Simulation summary

We ran GGA-PBEsol on LiSr2AuO4 (P4/mmm) (remark: without LO-TO splitting) and found that its highest zone-center phonon is 629 cm⁻¹.
When ScMn2Ga4 (I4/mmm) is calculated with GGA-PBEsol (remark: without LO-TO splitting), the highest zone-center phonon is 299 cm⁻¹.
When Na2MgH4 (I4/mmm) is calculated with AM05 (remark: without LO-TO splitting), the highest zone-center phonon is 1417 cm⁻¹.
When EuCuSBr (P4/nmm) is calculated with SevenNet-l3i5 (machine-learned potential) (remark: without LO-TO splitting), the highest zone-center phonon is 186 cm⁻¹.
We ran GGA-PBEsol on Co3Bi (I4/mmm) (remark: without LO-TO splitting) and found that its highest zone-center phonon is 239 cm⁻¹.
We ran GGA-PBEsol on Pb2SnTiO6 (P4mm) (remark: without LO-TO splitting) and found that its highest zone-center phonon is 749 cm⁻¹.
We ran HSE06+D3(BJ) on C10H10Fe (P2_1/c) (at 1 GPa) (remark: without LO-TO splitting) and found that its highest zone-center phonon is 3293 cm⁻¹. As measured, C10H10Fe (P21/c) at ambient pressure has a highest zone-centre phonon of 3101 cm⁻¹ (single crystal, 295 K, ATR-FTIR).
When YCo2P2 (P4/nmm) is calculated with PET-OMat-S (machine-learned potential) (remark: without LO-TO splitting), the highest zone-center phonon is 404 cm⁻¹.